DFT results

With PBE, we obtain for C15 CaNi2 in Fd-3m (compare: unasked) a band-gap energy calculated with the Perdew–Burke–Ernzerhof functional of 0.00 eV. As measured, it has a band gap of 0 eV (a metal, no gap).

Calculations on NiKCsAs2 in Cmcm, orthorhombic with HSE06 yield a calculated smallest direct gap of 1.83 eV.

With r²SCAN, we obtain for OsUKO6 in P4/nmm, tetragonal a magnetic moment of 0.0 Bohr magnetons per atom.

With r²SCAN, we obtain for RbNaCoO5P in P21/m, monoclinic a formation enthalpy of -2.1 eV/atom.